{"compound": "B1 KBr", "method": "GGA-PBE", "volume [Å³ per atom]": 37.6, "measured": "volume 35.94 Å³/atom (diffraction)"}
{"compound": "B2 AuZn", "system": "uniaxial strain ε = +1% along [111]", "method": "PBE+D3", "volume [Å³ per atom]": 15.9, "measured": "unstrained AuZn (Pm-3m): volume 16.23 Å³/atom (diffraction)"}
{"compound": "D022 TaAl3", "method": "DFT-LDA", "density of states within about 0.2 eV of the Fermi level [states/eV per atom]": 0.153, "mean Fermi velocity [10⁵ m/s]": 3.419}
{"compound": "Ru3Al", "space_group": "#223", "method": "r2SCAN meta-GGA", "remark": "doubtful", "density of states within about 0.2 eV of the Fermi level [states/eV per atom]": 1.122}
{"compound": "SrPbSe2", "space_group": "#123", "method": "PET-OMAD-S (machine-learned potential)", "volume [Å³ per atom]": 29.1}
{"compound": "HfMoSi", "space_group": "#156", "method": "PET-MAD-S 1.6 (machine-learned potential)", "lowest optical phonon at the zone centre (negative if imaginary) [cm⁻¹]": 123.0}
{"compound": "cubic K3Bi", "space_group": "#225", "method": "HSE06@PBE", "computed band gap [eV]": 0.72}
{"compound": "NiRu", "space_group": "#123", "method": "GGA-PBEsol", "density [g/cm³]": 11.14, "mean distance to the nearest neighbour [Å]": 2.559, "lattice constant a [Å]": 2.559, "lattice constant c [Å]": 3.636, "mean distance from the Ru site to its 12 nearest neighbours [Å]": 2.563}
{"compound": "rock salt BaS", "space_group": "#225", "method": "GW (G0W0@PBE)", "computed smallest direct gap [eV]": 3.707, "measured": "smallest direct gap 3.94 eV (NaCl type, single crystal, 2 K, direct gap at X point)"}
{"compound": "Nb7Au", "space_group": "#229", "method": "GGA-PBE", "computed band gap [eV]": 0.00}
{"compound": "TiHfCN", "space_group": "#123", "method": "PET-OMAD-S (machine-learned potential)", "volume [Å³ per atom]": 10.7}
{"compound": "zinc-blende AlP", "space_group": "F-43m", "system": "+1.6% biaxial strain in the (110) plane, other dimensions held", "method": "GFN1-xTB (tight binding)", "lowest optical phonon at the zone centre (negative if imaginary) [cm⁻¹]": 343.9}
{"compound": "LaCu2", "space_group": "P6/mmm", "system": "at 10 GPa", "method": "GGA-PBEsol", "lowest optical phonon at the zone centre (negative if imaginary) [cm⁻¹]": 129.8}
{"compound": "D022 VAl3", "system": "+3% (001) biaxial strain, out-of-plane dimension fixed", "method": "GGA-PBEsol", "remark": "doubtful", "density of states within about 0.2 eV of the Fermi level [states/eV per atom]": 0.233}
{"compound": "rock salt CsF", "space_group": "#225", "system": "at a pressure of 3 GPa", "method": "GGA-PBEsol", "electron effective mass [electron masses]": 0.56}
{"compound": "Sc6InSnC2", "space_group": "Fm-3m", "method": "DFT-LDA", "volume [Å³ per atom]": 17.6}